Simulation summary

chalcopyrite ZnGeAs2, at p = 0.5 GPa / DFT (LDA) / volume: 22 A^3/atom [measured: ZnGeAs2 (I-42d) at ambient pressure: volume = 22.40 Å³/atom (diffraction)]
Hf2TiPd2Ni2Sb4 (Pm, no. 6) / PET-OMat-S (machine-learned potential) / volume: 19 A^3/atom
Sc3S4 (Cmmm) / DFT-PBEsol / θD^el: 505.4 K
Pb4S2SeTe (P3m1) / DFT-PBEsol / ρ_calc: 6.472 g/cc / average nearest-neighbor distance: 2.894 Å / lattice parameter along the a axis: 5.137 Å / c-axis lattice parameter: 12.35 Å / ⟨d⟩ from the Pb site to its 4 NNs: 2.951 Å
X2-Y2SiO5, ε_biax = +1% in the (001) plane / DFT-PBEsol / volume: 13 A^3/atom [measured: unstrained Y2SiO5 (C2/c): volume = 13.32 Å³/atom (diffraction)]
La4FeCuCo2Ge8 (Cm), at 7.5 GPa / r2SCAN+rVV10+SOC / DOS near EF (about ±0.4 eV): 0.484 states/eV per atom
Ag2ZnGa2S5 (Cm, no. 8), lattice parameters set to Ag2ZnIn2S5 values / DFT-r2SCAN / harmonic mean of the directional hole effective masses: 0.939 m0
KHSe (P21/m, no. 11) / BEEF-vdW (remark: doubtful: it relaxed to a cell whose proportions differ from the given one's by over 8%) / formation energy from the elements: -0.7 eV/atom [measured: KHSe (R-3m): formation enthalpy = -35.9 kcal/mol (298 K)]
KBe2BO3F2 (R-3c) / DFT-r2SCAN / lattice parameter along the a axis: 4.430 Å / c-axis lattice parameter: 36.86 Å / ρ_calc: 2.447 g/cc / average nearest-neighbor distance: 1.591 Å / shortest B–neighbor distance in the first coordination shell: 1.371 Å / distance from B to its farthest first-shell neighbor: 1.371 Å [measured: a = 4.429, c = 37.11 Å (R-3c layered structure, 300 K, synchrotron powder XRD); KBe2BO3F2 (R32): density = 2.4 g/cm³ (single crystal)]
Pt2Pd5 (C2/m, no. 12), ε_biax = -2% in the (001) plane / DFT-PBEsol / volume: 14 A^3/atom
Sn2GeSe6 (P-3m1, no. 164) / sX-LDA / calculated VBM–CBM gap: 0.4 eV
AlB2N3 (C2/m, no. 12), at p = 0.5 GPa / revTPSS (remark: doubtful) / electron effective mass m*: 0.47 m0
Mn3Bi (Cmcm, no. 63) / MACE-MPA-0 (machine-learned potential) / volume: 17 A^3/atom
W4Se5S3 (Cm), +1.5% uniaxial strain along [010] / r2SCAN+D3(BJ) / calculated VBM–CBM gap: 1.1 eV
Sn6N6TeS2 (P-31m, no. 162) / HSEsol / calculated VBM–CBM gap: 0.0 eV
Ru7Ge3Si (P-6m2) / DFT-PBEsol / DOS near EF (about ±0.4 eV): 1.040 states/eV per atom / spin polarization near the Fermi level: -2.27 % / maximum spin magnetic moment on a single atom: 0.500 Bohr magnetons
CBrN (P4/nmm, no. 129), at p = 1.5 GPa / r2SCAN+D3(BJ) (remark: without LO-TO splitting) / maximum zone-center phonon frequency (no LO-TO splitting): 2247 cm-1 [measured: CBrN (Pmmn) at ambient pressure: highest zone-centre phonon = 2190 cm⁻¹ (polycrystal, 78 K, Raman)]
VAu2 (Cmcm, no. 63), -1.5% uniaxial deformation along [100] / DFT-r2SCAN / magnetic moment: 0.0 Bohr magnetons per atom
PbMn2F6 (P-31m, no. 162), spin polarisation off / DFT-r2SCAN (remark: doubtful) / c-axis lattice parameter: 5.763 Å
FeCoPtNi5 (Pmm2, no. 25) / DFT-HSE06 / DOS near EF (about ±0.2 eV): 0.289 states/eV per atom / spin polarization near the Fermi level: -45.49 % / maximum spin magnetic moment on a single atom: 3.360 Bohr magnetons
BaSrPbF6 (Imm2, no. 44), +1% uniaxial deformation along [100] / DFT-r2SCAN / volume: 18 A^3/atom
AgAuSn (F-43m) / vdW-DF3-opt1 / formation energy from the elements: -0.1 eV/atom
Mg2SnS4 (I-42m) / BLYP+D3(BJ) / formation energy from the elements: -1.2 eV/atom
HgVC4N4S4 (I-4) / DFT-HSE06 / magnetic moment: 0.1 Bohr magnetons per atom